Calculated properties

## rock-salt NbC (Fm-3m)
DFT-LDA results
D(E_F): 0.353 states/eV per atom
mean magnitude of the group velocity on the Fermi surface: 8.289 10⁵ m/s

## hexagonal RuBN₂ (P6̄m2), same cell size and shape as FeBN₂
r2SCAN meta-GGA results
D(E_F): 0.176 states/eV per atom
mean magnitude of the group velocity on the Fermi surface: 7.661 10⁵ m/s

## VN (Fm-3m)
GGA-PBEsol results
D(E_F): 0.824 states/eV per atom
mean magnitude of the group velocity on the Fermi surface: 4.737 10⁵ m/s

## RuCoIrSi6 (I4mm)
GGA-PBEsol results
D(E_F): 0.436 states/eV per atom

## cubic SiIn (Fm3̄m)
GGA-PBEsol results
D(E_F): 0.487 states/eV per atom
mean magnitude of the group velocity on the Fermi surface: 12.48 10⁵ m/s

## Ti (Im-3m)
r²SCAN+SOC results
D(E_F): 2.080 states/eV per atom
mean magnitude of the group velocity on the Fermi surface: 2.999 10⁵ m/s

## monoclinic CdCu₃O₄ (Pm)
GGA-PBE results
D(E_F): 0.661 states/eV per atom

## tetragonal MnAuSb (P4/nmm)
DFT-LDA results
remark: not the ground state
D(E_F): 0.668 states/eV per atom
spin polarization near E_F: -31.64 %
highest spin magnetic moment among all atomic sites: 2.527 μB
expt.: MnAuSb (F-43m): ordered moment 4.2 μB (for Mn)

## GaSc₃SeTe₅, 2D slab
GGA-PBEsol results
remark: doubtful
D(E_F): 0.300 states/eV per atom

## VCr2 (P-3m1)
revTPSS results
D(E_F): 1.045 states/eV per atom
mean magnitude of the group velocity on the Fermi surface: 3.662 10⁵ m/s

## cubic manganese (Mn) (Fm3̄m), initially FCC
rSCAN results
D(E_F): 1.340 states/eV per atom
mean magnitude of the group velocity on the Fermi surface: 4.332 10⁵ m/s

## Ga2Ge2Se2S3 (P3m1)
r²SCAN+rVV10 results
D(E_F): 0.067 states/eV per atom